{"formula": "2H beta-GaSe", "case": "Co dopant on a Se site (Co_Se), 1 in 16", "xc": "r2SCAN+D3(BJ)", "remark": "doubtful: the moment doesn't fit the electron count, so bands are partly filled on this k-mesh", "theoretical max. energy gap near EF [eV]": 0.315, "theoretical HOMO-LUMO gap [eV]": 0.000, "observed": "undoped GaSe (hexagonal, P63/mmc): band gap 2.09 eV"}
{"formula": "β-Ge3N4", "sg": "P63/m", "case": "Ni substituting for Ge, 4.17% Ni", "xc": "B3PW91", "remark": "doubtful", "theoretical max. energy gap near EF [eV]": 1.215}
{"formula": "monoclinic ZnSnAsSb", "sg": "Cc", "xc": "HISS", "theoretical max. energy gap near EF [eV]": 0.859, "theoretical HOMO-LUMO gap [eV]": 0.859}
{"formula": "tetragonal GaAl2P2Sb", "sg": "I-4m2", "case": "Zn dopant on an Al site (Zn_Al), 1 in 10", "xc": "DD-r2SCANH", "remark": "doubtful", "theoretical max. energy gap near EF [eV]": 1.075, "total spin magnetic moment of the cell [μ_B]": 0.000, "largest single-site spin moment (m_max) [μ_B]": 0.000}
{"formula": "ilmenite-type CdSnO3", "case": "Fe dopant on a Sn site (Fe_Sn), 1 in 8", "xc": "DFT-HSE06", "remark": "doubtful", "theoretical max. energy gap near EF [eV]": 1.492, "observed": "undoped CdSnO3 (ilmenite, R-3): band gap 3.07 eV"}
{"formula": "tetragonal Cd4AsSe2I", "sg": "I-42m", "xc": "DFT (LDA)", "theoretical max. energy gap near EF [eV]": 0.273, "theoretical HOMO-LUMO gap [eV]": 0.273}
{"formula": "trigonal Sn2PtS2Se4", "sg": "P3m1", "case": "neutral Se vacancy (V_Se) (site 4 of 4), 36-atom cell", "xc": "DFT-HSE06", "theoretical max. energy gap near EF [eV]": 0.592, "theoretical HOMO-LUMO gap [eV]": 0.592}
{"formula": "triclinic LuAlNb2O8", "sg": "P1", "case": "neutral O interstitial (O_i), 36-atom cell", "xc": "r2SCAN+D3(BJ)", "theoretical max. energy gap near EF [eV]": 3.393, "theoretical HOMO-LUMO gap [eV]": 3.393}
{"formula": "CaPb2SnTe4", "sg": "P2/m", "case": "Ga substituting for Sn, 1 in 4", "xc": "optB88-vdW", "theoretical max. energy gap near EF [eV]": 0.685, "theoretical HOMO-LUMO gap [eV]": 0.000}
{"formula": "orthorhombic Rb2Pt3S4", "sg": "Fmmm", "xc": "GW (G0W0 from r2SCAN)", "theoretical max. energy gap near EF [eV]": 2.401, "theoretical HOMO-LUMO gap [eV]": 2.401}
{"formula": "Ba5Ta4O15", "sg": "P-3m1", "case": "S substituting for O (site 1 of 3), 1 in 15", "xc": "revPBE0", "theoretical max. energy gap near EF [eV]": 4.089, "theoretical HOMO-LUMO gap [eV]": 4.089, "observed": "undoped Ba5Ta4O15 (P-3m1): band gap 3.98 eV (powder, UV-vis diffuse reflectance)"}
{"formula": "orthorhombic Cs2GeAs2", "sg": "Ibam", "case": "Ba dopant on a Cs site (Ba_Cs), 25% Ba", "xc": "mBEEF", "remark": "doubtful: the cells may be in different spin or electronic states, so their differences needn't come from the stated change", "theoretical max. energy gap near EF [eV]": 0.935}
{"formula": "orthorhombic TiCl2", "sg": "Fmm2", "xc": "HSE06+D3(BJ)", "theoretical max. energy gap near EF [eV]": 1.289, "theoretical HOMO-LUMO gap [eV]": 1.289}
{"formula": "Bi3InO6", "sg": "R-3", "case": "As substituting for O (4-fold site), 1 in 24", "xc": "DD-PBE0", "remark": "doubtful", "theoretical max. energy gap near EF [eV]": 1.441}
{"formula": "θ-Al2O3", "sg": "C2/m", "case": "neutral Al vacancy (4-fold site), 30-atom cell", "xc": "HSE06@PBE", "theoretical max. energy gap near EF [eV]": 4.139, "theoretical HOMO-LUMO gap [eV]": 1.306, "total spin magnetic moment of the cell [μ_B]": 3, "largest single-site spin moment (m_max) [μ_B]": 0.468, "observed": "undoped Al2O3 (θ, C2/m): band gap 7.4 eV"}
{"formula": "Cs4HF3", "sg": "Pm-3m", "case": "neutral H vacancy, 32-atom cell", "xc": "DFT-r2SCAN", "theoretical max. energy gap near EF [eV]": 2.227, "theoretical HOMO-LUMO gap [eV]": 0.685}
{"formula": "zinc-blende HgSe", "xc": "HISS", "theoretical max. energy gap near EF [eV]": 0.215, "theoretical HOMO-LUMO gap [eV]": 0.215, "observed": "band gap 0.0 eV (zero-gap material)"}
{"formula": "orthorhombic FeSi2", "sg": "Cmce", "xc": "DD-RSH-CAM", "theoretical max. energy gap near EF [eV]": 1.539, "theoretical HOMO-LUMO gap [eV]": 1.539, "observed": "band gap 0.85 eV (β, direct)"}
{"formula": "cubic Ag3PSe4", "sg": "P-43n", "case": "Sn dopant on a P site (Sn_P), 1 in 4", "xc": "DFT-r2SCAN", "theoretical max. energy gap near EF [eV]": 0.333, "theoretical HOMO-LUMO gap [eV]": 0.000}
{"formula": "rhombohedral Rb2AuCl", "sg": "R-3m", "xc": "DFT-HSE06", "theoretical max. energy gap near EF [eV]": 3.201, "theoretical HOMO-LUMO gap [eV]": 3.201}
{"formula": "LiFeO3", "sg": "R-3", "case": "neutral Li-on-Fe antisite, 40-atom cell", "xc": "DFT-PBEsol", "remark": "doubtful: the moment doesn't fit the electron count, so bands are partly filled on this k-mesh", "theoretical max. energy gap near EF [eV]": 0.452, "theoretical HOMO-LUMO gap [eV]": 0.000}
{"formula": "cubic Li9NS3", "sg": "Pm-3m", "xc": "r2SCAN+rVV10", "theoretical max. energy gap near EF [eV]": 2.907, "theoretical HOMO-LUMO gap [eV]": 2.907}
{"formula": "CuAu-ordered CuInS2", "sg": "P-4m2", "case": "Br dopant on a S site (Br_S), 1 in 16", "xc": "DFT-HSE06", "theoretical max. energy gap near EF [eV]": 1.006, "theoretical HOMO-LUMO gap [eV]": 0.000, "observed": "undoped CuInS2 (chalcopyrite, I-42d): band gap 1.53 eV (300 K)"}
{"formula": "CsCl-type BaTe", "case": "neutral Te interstitial (Te_i), 32-atom cell", "xc": "DD-RSH-CAM", "theoretical max. energy gap near EF [eV]": 1.169, "theoretical HOMO-LUMO gap [eV]": 1.169}
{"formula": "orthorhombic SrHfO3", "sg": "Cmcm", "case": "Cd dopant on a Sr site (Cd_Sr) (8-fold site), 1 in 8", "xc": "DFT-PBEsol", "theoretical max. energy gap near EF [eV]": 3.348, "theoretical HOMO-LUMO gap [eV]": 3.348, "observed": "undoped SrHfO3 (cubic perovskite, Pm-3m): band gap 6.1 eV"}
{"formula": "monoclinic Sr2CrNbO6", "sg": "C2/m", "case": "neutral O interstitial (O_i), 30-atom cell", "xc": "r2SCANh", "remark": "not the ground state", "theoretical max. energy gap near EF [eV]": 2.802, "theoretical HOMO-LUMO gap [eV]": 2.802, "total spin magnetic moment of the cell [μ_B]": 9, "largest single-site spin moment (m_max) [μ_B]": 2.518, "observed": "undoped Sr2CrNbO6 (Fm-3m): band gap 2.36 eV (diffuse reflectance)"}
{"formula": "AgTlSn2Cl6", "sg": "P1", "case": "neutral Ag-on-Sn antisite (6-fold site), 30-atom cell", "xc": "DFT-HSE06", "remark": "doubtful: a missing or small moment may come from starting with too little spin, or none", "theoretical max. energy gap near EF [eV]": 3.107, "theoretical HOMO-LUMO gap [eV]": 0.000}
{"formula": "monoclinic ZrTi2O6", "sg": "C2", "case": "neutral Zr interstitial (Zr_i), 36-atom cell", "xc": "DD-r2SCANH", "theoretical max. energy gap near EF [eV]": 4.297, "theoretical HOMO-LUMO gap [eV]": 1.951}
{"formula": "NbGaF6", "sg": "P312", "case": "neutral O interstitial, 24-atom cell", "xc": "DFT-HSE06", "theoretical max. energy gap near EF [eV]": 3.589, "theoretical HOMO-LUMO gap [eV]": 3.589}
{"formula": "cubic Ba2SrSeO6", "sg": "Fm-3m", "case": "As dopant on an O site (As_O), 1 in 24", "xc": "DFT-r2SCAN", "theoretical max. energy gap near EF [eV]": 1.765, "theoretical HOMO-LUMO gap [eV]": 0.000}
{"formula": "chalcopyrite MgSiP2", "sg": "I-42d", "case": "Ta substituting for Mg, 1 in 10", "xc": "DFT-PBEsol", "theoretical max. energy gap near EF [eV]": 0.957, "theoretical HOMO-LUMO gap [eV]": 0.000, "observed": "undoped MgSiP2 (chalcopyrite, I-42d): band gap 2.34 eV (UV-vis-NIR transmittance)"}
{"formula": "monoclinic ordered Mg0.25Cd0.75Te", "sg": "Pm", "case": "neutral Cd vacancy (V_Cd) (site 3 of 3), 32-atom cell", "xc": "DFT-HSE06", "theoretical max. energy gap near EF [eV]": 1.631, "theoretical HOMO-LUMO gap [eV]": 0.000, "largest single-site spin moment (m_max) [μ_B]": 0.294}